crystal  space group  case  method  remark  result  lab value
hcp Hf  P63/mmc  at 3 GPa  PBEsol  -  lattice constant a 3.128 Å; lattice constant c 4.958 Å; density 14.11 g/cm³; mean distance to the nearest neighbour 3.067 Å; shortest distance from Hf to its first shell of neighbours 3.067 Å; longest distance from Hf to its first shell of neighbours 3.128 Å  Hf (HCP, P63/mmc) at ambient pressure: a = 3.188, c = 5.042 Å; Hf (P63/mmc) at ambient pressure: density = 13.09 g/cm³ (at STP)
CoAg2Cu intermetallic  P2/m  -  PBEsol  -  density of states within about 0.2 eV of the Fermi level 0.862 states/eV per atom; mean Fermi velocity 3.117 10⁵ m/s; spin polarisation near the Fermi level -66.44 %; largest spin moment on one atom 1.582 μB  -
AlGaHfMoO8  Cm  -1.2% biaxial strain in the (010) plane  r²SCAN  doubtful  mean electron effective mass 2.05 m_e  -
GeSe (germanium selenide)  -  two-dimensional crystal, +6% uniaxial strain along a shortest lattice vector, other dimensions held  HSE06@PBE  -  calculated smallest direct gap 1.529 eV  -
ordered In0.5Ga0.5Sb  Pm  -  PBEsol  -  volume 31.6 Å³/atom  -
magnesium cadmium zinc oxide (MgCd2ZnO4)  P3m1  -  PBEsol  -  lowest optical phonon at the zone centre (negative if imaginary) 38.21 cm⁻¹  -
gamma-silver sulfide iodide  -  -  PBE+D3(BJ)  -  mean electron effective mass 0.19 m_e  -
GeZnO2  Cmmm  -  rSCAN  doubtful  hole mass (harmonic mean over directions) 1.576 m_e  -
Ba3Mg2Bi3 intermetallic  P-4m2  at 3 GPa  PBE  doubtful: the average over energy may be far from the value at the Fermi level itself, and can even change the other way  density of states within about 0.2 eV of the Fermi level 0.353 states/eV per atom  -
hafnium chromium silicide (HfCrSi)  Pnma  -  PBE  -  largest spin moment on one atom 0.000 μB  -
cadmium tin sulfide (CdSn5S6)  Pm  -0.75% biaxial strain in the (010) plane  r2SCAN+rVV10  -  lattice constant a 5.909 Å; lattice constant b 4.016 Å; lattice constant c 11.99 Å; density 5.312 g/cm³; mean distance to the nearest neighbour 2.616 Å; shortest distance from S to its first shell of neighbours 2.556 Å  -
titanium tin sulfide (TiSnS4)  P-3m1  -1.2% biaxial strain in the (0001) plane  PBE+D3(BJ)  -  volume 20.1 Å³/atom  -
MgSiAs2  Pna21  -  TPSS  -  calculated smallest direct gap 1.707 eV  MgSiAs2 (I-42d): optical gap = 1.83 eV (at an unstated temperature)
HfSi4C5  R3m  -  GFN1-xTB (tight binding)  -  volume 12.3 Å³/atom  -
Li2SbOF5  P3_1  -1.6% biaxial strain in the (0001) plane  MACE-MPA-0 (machine-learned potential)  -  volume 11.6 Å³/atom  -
yttrium aluminum oxide (YAl3O6)  C2/m  -  GLLB-SC  doubtful  hole mass (harmonic mean over directions) 2.070 m_e  -
B2 PtTi  Pm-3m  -  PBEsol  without LO-TO splitting  highest zone-center phonon frequency 150 cm-1  -
LuGaSn intermetallic  Imma  at 3 GPa  MACE-MPA-0 (machine-learned potential)  -  volume 22.3 Å³/atom  -
zirconium nickel zinc germanide (Zr2Ni2ZnGe)  Amm2  +2% uniaxial strain along [010]  PBE  -  density of states within about 0.4 eV of the Fermi level 0.978 states/eV per atom; spin polarisation near the Fermi level 8.57 %; largest spin moment on one atom 0.343 μB; energy relative to the unstrained cell 3.214 meV/atom; uniaxial stress, positive in tension 3.318 GPa  -
KCNTe  Pbcm  -  HSE06@PBE  -  calculated band gap 3.73 eV  -
rutile titanium dioxide  -  +2.25% biaxial strain in the (001) plane  PBE  -  volume 11.0 Å³/atom  unstrained TiO2 (P42/mnm): volume = 10.38 Å³/atom (diffraction)
Ag2Se (silver selenide)  Fm-3m  +2.4% biaxial strain in the (001) plane  PBE  -  lowest optical phonon at the zone centre (negative if imaginary) -43.43 cm⁻¹  -
Cs2AgYCl6  Fm-3m  -  SevenNet-l3i5 (machine-learned potential)  -  bulk modulus 22 GPa  -
ordered Hg0.5Zn0.5Te  R3m  -  r²SCAN  -  formation energy -0.36 eV/atom  -